Task: estimate the HSE06 result for MoRu in Pmma.
Answer: electronic density of states near the Fermi level (within about 0.2 eV) 0.846 states/eV per atom

Q: What does HSE06 give for ScSnTe in P4/nmm (-0.5% (001) biaxial strain)?
A: The V/N is 24.9 A^3/atom.

Task: estimate the PET-OMat-S (machine-learned potential) result for Ru₂IrNi₂Al₅ in P4mm.
Answer: V/N 13.0 A^3/atom

Q: What does LDA give for MgAgSb in F-43m?
A: The electronic density of states near the Fermi level (within about 0.4 eV) is 0.154 states/eV per atom.

Task: estimate the HSE06 result for Cs₂NaCdF₆ in Fm-3m (+2.4% (001) biaxial strain).
Answer: calculated band gap 0.00 eV

Q: What does GW (G0W0@r²SCAN) give for alpha-quartz GeO₂ (shear strain of +4.5% between the [1-100] and [11-20] directions)?
A: The calculated band gap is 6.47 eV.
Experiment gives unstrained GeO2 (hexagonal, quartz type, P3121) a band gap of 6.6 eV.

Task: estimate the PBEsol result for delta-WN.
Answer: V/N 10.1 A^3/atom
In experiments on WN (P-6m2), the volume is 10.23 Å³/atom (diffraction).

Q: What does r2SCAN give for Pb2HgZn3O6 in P3m1?
A: The directionally averaged hole effective mass (harmonic mean) is 3.359 m_0.